DFT results

TASK predicts that PtTaF6 (C2/m) (-3.6% biaxial (100) strain at constant perpendicular cell length) has a calculated band gap E_g of 0.00 eV.
HSE03 predicts that Tl2SeCl4Br2 (I4/mmm) has a calculated lowest direct bandgap of 3.025 eV.
optPBE-vdW gives GdMn2Si2 (I4/mmm) (biaxial ε_∥ = +1.6%, (001) plane) a net magnetization of 2.10 Bohr magnetons per atom. Experiment gives unstrained GdMn2Si2 (tetragonal ThCr2Si2-type, I4/mmm) a saturation moment per atom of 0.9 μB (5 K, vibrating sample magnetometry).
LDA predicts that MgCdGe (F-43m) has a G_Hill of 23.26 GPa, an E_VRH of 61.81 GPa, an elastic constant C11 of 90.94 GPa, an elastic constant C12 of 44.64 GPa, an elastic constant C44 of 23.34 GPa and a Hill-averaged Poisson ratio of 0.329.